With SCAN+rVV10, we obtain for orthorhombic As2Ga3Sb (space group Cmc2_1, #36) (remark: doubtful: the gap is so narrow that the bands may be crossed or inverted) a computed smallest direct gap of 0.070 eV.
Calculations on a (001) slab of monoclinic BaGaLiP2 (space group C2/m, #12) (slab thickness = 8.3 Å) with vdW-DF-C09 yield an ionization energy of 2.67 eV.
Calculations on tetragonal Ag2Au3 (space group I4/mmm, #139) with DFT (PBEsol) yield a volume of 16.8 Å³/atom.
With hybrid DFT (HSE06), we obtain for Zr2Pd9Ag (space group P4/mmm) a density of states within about 0.4 eV of the Fermi level of 0.322 states/eV per atom.
Calculations on L12 HfIr3 with DFT (PBEsol) yield a bulk modulus of 311 GPa. As measured, it has a bulk modulus of 279 GPa (powder, high-pressure X-ray diffraction).
Calculations on orthorhombic La3NiPt2Sn2Zn (space group Amm2, #38) with DFT (PBEsol) yield a volume of 21.8 Å³/atom.
With hybrid DFT (HSE06), we obtain for a neutral hafnium vacancy (next to 3 S and 3 Se) in a sheet of Hf2S3Se (36-atom simulation cell) (remark: doubtful) an electron affinity of 6.64 eV.
With DFT (PBEsol), we obtain for a (11-20) slab of trigonal Br6InSnY (space group P312, #149) (slab thickness = 11.1 Å) a surface energy of 0.19 J/m2.
Calculations on antimony substituting for silicon in orthorhombic Pt3Si (space group Pnma, #62) (1 out of 8) with PET-OMAD-S (machine-learned potential) yield a substitution energy of 1.95 eV.
With DFT (r2SCAN), we obtain for a neutral lead vacancy (next to 1 S and 5 Se) in orthorhombic Pb8SSe6Te (space group Cmmm, #65) (32-atom supercell, referenced to the pure elements) a formation energy of 2.59 eV.
With HISS+SOC, we obtain for the (010) surface of Ru2PtCuAl2 (space group Cmmm) (12.6 Å film) (remark: doubtful: it includes the strain energy of another functional's geometry) a surface energy of 2.80 J/m2.
With r²SCAN+D3(BJ), we obtain for monoclinic Cs4Pd2Se3Te (space group Pm, #6) (remark: doubtful: the cell and its end members may not have kept one structure) an energy of mixing from Cs2PdTe2 and Cs2PdSe2 in the Pbam structure of 8.447 meV/atom.
With DFT (PBEsol), we obtain for a (010) slab of monoclinic zinc tungstate (space group P2_1/c, #14) (slab thickness = 4.7 Å) an electron affinity of 4.29 eV.
With DFT (PBEsol), we obtain for platinum substituting for iridium in cubic IrMgNiSc (space group F-43m, #216) (1 out of 8) a substitution energy of -0.76 eV.
With PET-OMat-S+D3(BJ) (machine-learned potential), we obtain for Ba3Zn2NiO6 (space group C2) a shear modulus (Hill average) of 31.01 GPa, a Young's modulus (Hill average) of 83.10 GPa, a highest zone-centre vibration of the computed cell of 605.6 cm⁻¹, an energy of mixing from BaZnO2 and BaNiO2 in the P3121 structure of 1.970 meV/atom, a Poisson's ratio (Hill average) of 0.340 and a longitudinal speed of sound in a polycrystal of 4.755 km/s.
Calculations on monoclinic Ga5InSe3Te3 (space group Cm, #8) with PET-OMAD-S+D3(BJ) (machine-learned potential) yield a formation energy of -0.36 eV/atom.
With vdW-DF3-opt1, we obtain for Rh3Zn (space group P63/mmc) a density of states within about 0.4 eV of the Fermi level of 1.281 states/eV per atom.
Calculations on hexagonal InPt3 (space group P6_3/mmc, #194) with DFT (PBEsol) yield a volume of 16.0 Å³/atom. As measured, InPt3 (Pm-3m) has a volume of 15.86 Å³/atom (diffraction).
Calculations on tetragonal Rh8W (space group I4/mmm, #139) with PET-OMAD-S (machine-learned potential) (remark: without LO-TO splitting) yield a highest zone-center phonon frequency of 244 cm-1.
Calculations on cubic Ge3Mn5 (space group Im-3m, #229) with DFT (r2SCAN) (remark: doubtful) yield a volume of 14.6 Å³/atom.
Calculations on the (110) surface of quaternary Heusler MnRhCoSn (space group F-43m) (8.6 Å film) with hybrid DFT (HSE06) yield a net magnetic moment of 1.45 μB/atom.
With DFT (r2SCAN), we obtain for tetragonal MnOsV2 (space group P4/mmm, #123) a density of states within about 0.4 eV of the Fermi level of 0.845 states/eV per atom.
With DFT (r2SCAN), we obtain for fluorine substituting for oxygen (site 6 of 6) in monoclinic B5H3O11Sr2 (space group C2, #5) (1 out of 22) (remark: doubtful: the cell isn't fully relaxed) a substitution energy of 3.57 eV.
With DFT (PBEsol), we obtain for tetragonal Ba3Cl2O5Tb2 (space group I4/mmm, #139) a lattice constant a of 4.401 Å and a lattice constant c of 24.70 Å. Experiment gives it a = 4.432, c = 24.765 Å (single crystal, 200 K, single-crystal X-ray diffraction).